{"formula": "KCuZrS3", "sg": "Cmcm", "case": "+1% biaxial strain in the (100) plane", "xc": "RPBE", "theoretical E_g (direct) [eV]": 0.617, "observed": "unstrained KCuZrS3 (Cmcm): band gap = 1.4 eV (powder, diffuse reflectance)"}
{"formula": "Be2ZnH6", "sg": "C222", "xc": "HSE06@PBE", "theoretical E_g (direct) [eV]": 6.765}
{"formula": "stannite CZTSe", "case": "+1.5% biaxial strain in the (100) plane, other dimensions held", "xc": "HSEsol", "theoretical E_g (direct) [eV]": 0.319, "observed": "unstrained Cu2ZnSnSe4 (I-4): band gap = 1.05 eV (single crystal, electrolyte electroreflectance)"}
{"formula": "InAlPSb", "sg": "Pmm2", "case": "+4.5% shear strain between [010] and [100]", "xc": "PBEsol", "remark": "doubtful: the gap is so narrow that the bands may be crossed or inverted", "theoretical E_g (direct) [eV]": 0.132}
{"formula": "Rb2TiCl4Br2", "sg": "Imm2", "xc": "HSEsol", "theoretical E_g (direct) [eV]": 2.712}
{"formula": "indium monosulfide", "sg": "I4/mcm", "xc": "PBE", "theoretical E_g (direct) [eV]": 0.300, "observed": "InS (orthorhombic, Pnnm): smallest direct gap = 2.58 eV (single crystal, 10 K, optical absorption)"}
{"formula": "NaO3Br", "sg": "P2_13", "case": "on the lattice of NaO3Cl", "xc": "PBEsol", "theoretical E_g (direct) [eV]": 4.400}
{"formula": "ordered GaSe0.75S0.25", "sg": "P3m1", "xc": "PBEsol+D3(BJ)", "theoretical E_g (direct) [eV]": 0.854}
{"formula": "PbSiC2", "sg": "P3m1", "case": "-0.5% biaxial strain in the (10-10) plane", "xc": "PBE", "theoretical E_g (direct) [eV]": 0.663}
{"formula": "InGa2AlO6", "sg": "Cm", "xc": "PBE0@PBE", "theoretical E_g (direct) [eV]": 4.365}
{"formula": "CdCl2", "sg": "R-3m", "case": "+2% biaxial strain in the (0001) plane", "xc": "HSE06@PBE", "theoretical E_g (direct) [eV]": 4.672, "observed": "unstrained CdCl2 (R-3m): band gap = 6.4 eV (single crystal, near-normal-incidence reflectance)"}
{"formula": "AgAuS", "sg": "Cmcm", "case": "+1.5% biaxial strain in the (001) plane, other dimensions held", "xc": "PBE0@PBE", "theoretical E_g (direct) [eV]": 1.995}
{"formula": "CuPt-ordered In0.5Ga0.5P", "xc": "PBEsol", "theoretical E_g (direct) [eV]": 0.658, "observed": "band gap = 1.85 eV (CuPt-ordered, 298 K, ordered alloy, smallest gap observed)"}
{"formula": "gallium(II) sulfide", "sg": "R-3m", "xc": "PBE", "theoretical E_g (direct) [eV]": 1.414, "observed": "GaS (3-layer polytype, R-3m): band gap = 2.55 eV (film, room-temperature photoluminescence)"}
{"formula": "aluminum fluoride", "sg": "Pm-3m", "case": "+1.5% biaxial strain in the (111) plane, other dimensions held", "xc": "PBE", "theoretical E_g (direct) [eV]": 8.174, "observed": "unstrained AlF3 (R-3c): band gap = 11.0 eV (approximate value)"}
{"formula": "InScN2", "sg": "Pna21", "xc": "PBE", "theoretical E_g (direct) [eV]": 2.179}
{"formula": "indium phosphide", "sg": "P6_3mc", "case": "on the lattice of InAs", "xc": "LAK", "theoretical E_g (direct) [eV]": 0.631, "observed": "InP (P63mc): band gap = 1.42 eV (nanostructure, 300 K, photoluminescence)"}
{"formula": "ordered Hg0.5Zn0.5S", "sg": "P3m1", "xc": "GW (G0W0 from PBE)", "theoretical E_g (direct) [eV]": 0.897}
{"formula": "Mn2P2S3Se3", "sg": "R3", "case": "+1% biaxial strain in the (0001) plane", "xc": "r²SCAN+rVV10", "theoretical E_g (direct) [eV]": 1.781}
{"formula": "Pb2SnTiO6", "sg": "P4mm", "xc": "r2SCAN", "theoretical E_g (direct) [eV]": 2.506}
{"formula": "GaAlBN3", "sg": "P3m1", "xc": "PBEsol", "theoretical E_g (direct) [eV]": 3.286}
{"formula": "CuAu-ordered Al0.5Ga0.5As", "xc": "GW (G0W0 from LDA)", "theoretical E_g (direct) [eV]": 1.273}
{"formula": "3R-gallium selenide", "case": "+1.6% biaxial strain in the (0001) plane", "xc": "PBEsol+D3(BJ)", "theoretical E_g (direct) [eV]": 0.293, "observed": "unstrained GaSe (R3m): band gap = 2.01 eV (295 K, photoluminescence peak)"}
{"formula": "1T-tin diselenide", "sg": "P-3m1", "case": "-1% biaxial strain in the (0001) plane", "xc": "HSE06@PBE", "theoretical E_g (direct) [eV]": 1.763, "observed": "unstrained SnSe2 (CdI2 type, P-3m1): smallest direct gap = 1.62 eV (single crystal, 300 K, forbidden direct transitions, optical absorption edge)"}
{"formula": "copper(I) sulfide", "sg": "Pn-3m", "xc": "WC", "theoretical E_g (direct) [eV]": 1.422, "observed": "Cu2S (γ (chalcocite), P21/c): smallest direct gap = 1.7 eV (film, 300 K, transmission and reflection)"}
{"formula": "yttrium tantalate", "sg": "P-4m2", "xc": "RPBE", "theoretical E_g (direct) [eV]": 2.913, "observed": "YTaO4 (C2/c): band gap = 5.0 eV (transmittance)"}
{"formula": "ZrTiSe4", "case": "sheet, +1.6% biaxial strain in its plane", "xc": "PBE", "remark": "doubtful: the gap is so narrow that the bands may be crossed or inverted", "theoretical E_g (direct) [eV]": 0.101}
{"formula": "O3-NaScO2", "xc": "HSE03", "theoretical E_g (direct) [eV]": 6.277}
{"formula": "SnGeO4", "sg": "Cc", "case": "on the lattice of SnSiO4", "xc": "PBE", "theoretical E_g (direct) [eV]": 2.827}
{"formula": "PbZnSe2", "sg": "P3m1", "xc": "HSE06@PBE", "theoretical E_g (direct) [eV]": 1.417}
{"formula": "Zr2S3Se", "sg": "P3m1", "xc": "LDA", "theoretical E_g (direct) [eV]": 0.941}
{"formula": "BC2N", "sg": "Pmm2", "case": "-2.25% biaxial strain in the (100) plane", "xc": "PBEsol", "theoretical E_g (direct) [eV]": 1.799}